Simulation summary

YRhO3 (space group Pnma)
functional: r2SCAN meta-GGA
shear modulus: 78 GPa
E-modulus: 207 GPa

YCCl (space group C2/m)
functional: r2SCAN+rVV10
formation energy per atom: -1.54 eV per atom

rock-salt RbI
functional: r2SCAN+rVV10
volume per atom: 49.0 Å³/atom
experimental value: volume 49.47 Å³/atom (diffraction)

Sc5As4Se (space group Immm)
functional: r2SCAN meta-GGA
compression modulus: 91 GPa

NaScSe2 (space group R-3m)
functional: r2SCAN+rVV10
magnetization M: 0.00 μB per atom

fcc Hf
functional: r2SCAN meta-GGA
compression modulus: 103 GPa
experimental value: Hf (hexagonal, P63/mmc): bulk modulus 110 GPa

YInS3 (space group P2_1/m)
functional: r2SCAN meta-GGA
volume per atom: 27.8 Å³/atom

C2H6P2S6 (space group P2_1/c)
functional: r2SCAN+rVV10
shear modulus: 7 GPa
E-modulus: 17 GPa

chalcopyrite BeSnP2
functional: r2SCAN meta-GGA
volumetric mass density: 3.96 g/cc
cohesion energy: 3.75 eV per atom

Dy2Rh6B (space group Fm-3m)
functional: r2SCAN meta-GGA
shear modulus: 88 GPa
E-modulus: 228 GPa

YRu2Si2 (space group I4/mmm), (112) surface, sites: 2
functional: RPA, on RPBE's structures
CO adsorption energy (RPA): -2.39 eV

Tl4P2O7 (space group P-3m1)
functional: r2SCAN+rVV10
volumetric mass density: 7.80 g/cc
energy above the lowest-energy combination of other phases: 1 meV/atom
cohesion energy: 4.62 eV per atom
experimental value: Tl4P2O7 (monoclinic): density 6.786 g/cm³ (293 K)

Ag4ZnGe2S7 (space group Cc)
functional: HSE06 hybrid DFT
calculated energy band gap: 1.91 eV

Sr8Ca15CrSb16 (space group Cm)
functional: HSEsol
formation energy per atom: -1.12 eV per atom

MgZn2Te3 (space group Cc)
functional: r2SCAN, over all directions
electron band mass: 0.16 m0

CaAl2Si2-type BaMg2As2 (space group P-3m1), face: (1 0 1), atoms: as cut
functional: a search for surface states (r2SCAN)
calculated portion of the bandgap spanned by surface states: 0.04 eV
calculated in-gap extent of occupied surface states above the bulk VBM: 0.04 eV
calculated extension of empty surface states into the gap from the conduction band edge: 0.00 eV

monoclinic LaTaO4 (space group P21/c), interstitial F
functional: r2SCAN, against HSE06's band edges
position of the defect's donor level below E_CBM: 3.18 eV
acceptor level above the VBM: 1.84 eV
trap depth of the deepest defect level, relative to the nearest band edge: 1.84 eV

CrVO4-type InPO4 (space group Cmcm)
functional: HSE06 hybrid DFT
volume per atom: 12.3 Å³/atom
experimental value: volume 11.75 Å³/atom (diffraction)

Na3PO4 (space group Pmn2_1)
functional: r2SCAN meta-GGA
formation energy per atom: -2.37 eV per atom
experimental value: Na3PO4 (P-421c): formation enthalpy -1917.4 kJ/mol, or -2.4841 eV/atom (298 K)

Tb3Co2Ge4 (space group C2/m)
functional: r2SCAN meta-GGA
shear modulus: 60 GPa
E-modulus: 150 GPa

Bi7Al16NbSe32 (space group I4)
functional: r2SCAN meta-GGA
compression modulus: 23 GPa

Zr2Ni3Rh3 (space group Pmmm), (112) surface
functional: r2SCAN meta-GGA
E_ads of CO (r2SCAN): -2.514 eV

Co7NiSi16 (space group Fm-3m), dilute solid solution of zinc
functional: r2SCAN meta-GGA
solution enthalpy ΔH_sol of zinc: 0.84 eV
heat of solution of zinc at its solubility limit: 0.84 eV
ΔV_rel(Zn): 6.3 Å^3

cubic perovskite SrTaO3, (110) surface
functional: r2SCAN+rVV10
E_surf: 1.30 J m⁻²